DFT results

Crystal & Symmetry & Method & Remark & ΔE$_f$ [eV atom⁻¹] & measured \\
\hline
C15 HfV2 & Fd-3m & PET-OMat-S (machine-learned potential) & - & 0.0 & - \\
Ni$_2$SeO & Fmmm & TM & - & -0.2 & - \\
ordered In$_{0.4}$Ga$_{0.6}$Sb$_{0.2}$As$_{0.8}$ & R3m & DFT-PBEsol & - & -0.2 & - \\
ordered Zr$_{1.75}$Ti$_{0.25}$N & Imm2 & DFT-r2SCAN & - & -1.4 & - \\
ordered CuIn$_{0.5}$Al$_{0.5}$TeSe & P1 & PET-OMAD-S (machine-learned potential) & - & -0.4 & - \\
Y$_3$Sc$_2$InN$_6$ & P2/m & r2SCAN+D3(BJ) & doubtful: it includes the strain energy of another functional's geometry & -1.7 & - \\
LaIn$_2$O$_4$I & P4/mmm & DFT-PBEsol & - & -1.8 & - \\
ordered BeS$_{0.2}$Te$_{0.8}$ & R3m & SCAN & doubtful: it includes the strain energy of another functional's geometry & -0.5 & - \\
Sc2Cu2GeSn & P3m1 & DFT-PBEsol & - & -0.6 & - \\
rhombohedral KNbO3 & R3m & RPA@r2SCAN & - & -2.7 & KNbO3 (orthorhombic perovskite, Amm2): formation enthalpy = -1336 kJ/mol (powder, 298 K, oxide melt solution calorimetry with thermochemical cycle) \\
Heusler TiPd$_2$In & - & r2SCAN+rVV10 & doubtful: it includes the strain energy of another functional's geometry & -0.6 & - \\
In$_2$Al$_2$AsBi$_3$ & P$\bar{4}$m2 & TPSS & - & 0.0 & - \\
Al$_5$P$_2$As$_2$N & R3m & DFT-HSE06 & - & -0.6 & - \\
SrPtPdZn & R3m & DFT-r2SCAN & - & -0.7 & - \\
SrLaAl$_2$Si$_2$ & P$\bar{3}$m1 & PET-OMAD-S (machine-learned potential) & - & -0.5 & - \\
ordered Al$_{0.5}$Ga$_{0.5}$P$_{0.75}$As$_{0.25}$ & P3m1 & SCAN+rVV10 & - & -0.5 & - \\